1. Ag3CuBr4 (P-43m): GFN1-xTB (tight binding) electron effective mass m* 0.60 mₑ
2. Ga4MgCdO8 (F-43m): DFT (LDA) formation energy per atom -2.25 eV per atom
3. GeSiO4 (Cmmm), (010) slab, 12.2 Å thick layer: HSE03 ionization energy 8.81 eV
4. rhombohedral Sb (R-3m), (0001) slab, 14.7 Å thick layer: WC (remark: doubtful: it includes the strain energy of another functional's geometry) surface energy σ 0.28 J m-2
5. SiGe (Pmma), neutral Ge antisite on the Si site (GeSi), 32 atoms per supercell: DFT-PBE average outward displacement of the defect's nearest neighbors 0.044 Å, maximum change in position of a host atom 0.045 Å
6. Al2GaIn2P5 (R3m), (11-20) slab, 4.0 Å thick layer: DFT-PBEsol surface energy σ 0.65 J m-2
7. wurtzite MgO (P63mc): PET-OMAD-S (machine-learned potential) atomic volume 11.9 A^3/atom [measured: MgO (Fm-3m): volume = 9.34 Å³/atom (diffraction)]
8. AgLaO2 (R-3m), (11-20) slab, 7.6 Å thick layer: PBE+D3 EA 1.68 eV
9. KLaAl8 (C2/m), neutral Al vacancy (site 1 of 4), 30-atom cell: DFT-PBE average outward displacement of the defect's nearest neighbors -0.369 Å, maximum change in position of a host atom 0.500 Å
10. AlSb (F-43m), (110) surface, 10.9 Å film: WC (remark: doubtful: it includes the strain energy of another functional's geometry) surface energy σ 0.64 J m-2
11. SnSi2Ge3 (P3m1), Sb at the Ge position (SbGe) (next to 1 Si and 3 Sn), 1 out of 12: PET-OMat-S (machine-learned potential) substitution energy E_sub 0.58 eV
12. Zr3HfSi4S4 (I4mm), neutral vacancy on the Si sublattice (VSi), 24-site supercell, all Δμ = 0 relative to the elemental phases: DFT-PBE (remark: doubtful: it includes the strain energy of another functional's geometry) formation enthalpy 2.10 eV